{"compound": "MgZnSSe", "space_group": "R3m, No. 160", "method": "r2SCAN", "computed band gap [eV]": 2.3}
{"compound": "Mg2Cd2S3Se", "space_group": "R3m", "method": "r2SCAN", "heat of formation [eV atom⁻¹]": -1.2}
{"compound": "TiZr2S5Se", "space_group": "Cm, No. 8", "method": "r2SCAN+rVV10", "computed minimum direct energy gap [eV]": 0.858}
{"compound": "Sc4ZrN5", "space_group": "I4/m, No. 87", "system": "on the lattice of Y4ZrN5", "method": "PBEsol", "elastic tensor component C33 [GPa]": 150.9, "elastic tensor component C44 [GPa]": 139.8, "ν_VRH": 0.112, "longitudinal sound speed in the polycrystalline material [km s⁻¹]": 6.997, "polycrystalline transverse sound velocity [km s⁻¹]": 4.626, "θD from elastic constants [K]": 630.5}
{"compound": "SmZn2Ge2", "space_group": "I4/mmm, No. 139", "method": "TM", "N(E) within ~0.2 eV of EF [states/eV per atom]": 1.362, "degree of spin polarisation around EF [%]": 68.80, "largest local spin magnetic moment μ_spin [μ_B]": 5.407}
{"compound": "K3Tl3H4F2", "space_group": "C2, No. 5", "method": "BEEF-vdW", "remark": "doubtful: it includes the strain energy of another functional's geometry", "heat of formation [eV atom⁻¹]": -0.7}
{"compound": "BaSrMgS2I2", "space_group": "Cmmm", "method": "r2SCAN", "me* [m0]": 0.46}
{"compound": "TiMo3", "space_group": "Fm-3m, No. 225", "system": "at 5 GPa", "method": "SevenNet-0 (machine-learned potential)", "volume per atom [Å³/atom]": 16}
{"compound": "Hf2CSb", "space_group": "P6_3/mmc, No. 194", "method": "PBEsol", "computed band gap [eV]": 0.0}
{"compound": "monoclinic Ba2BiTaO6", "system": "+2% uniaxial strain along [100], other dimensions held", "method": "HSE06", "computed band gap [eV]": 3.5, "expt.": "Ba2BiTaO6 (R-3): band gap 3.2 eV (film, 40 nm, optical absorption)"}
{"compound": "rutile molybdenum(IV) oxide", "space_group": "P4_2/mnm, No. 136", "method": "PBEsol", "remark": "doubtful: the cell is unstable against strain in DFT", "elastic tensor component C11 [GPa]": 285.5, "elastic tensor component C12 [GPa]": 227.8, "elastic tensor component C13 [GPa]": 247.9, "elastic tensor component C33 [GPa]": -486.8, "elastic tensor component C44 [GPa]": 99.01}
{"compound": "Cu2CdSnTe4", "space_group": "I-42m, No. 121", "system": "-1.5% uniaxial strain along [100]", "method": "HSE06", "computed minimum direct energy gap [eV]": 0.632}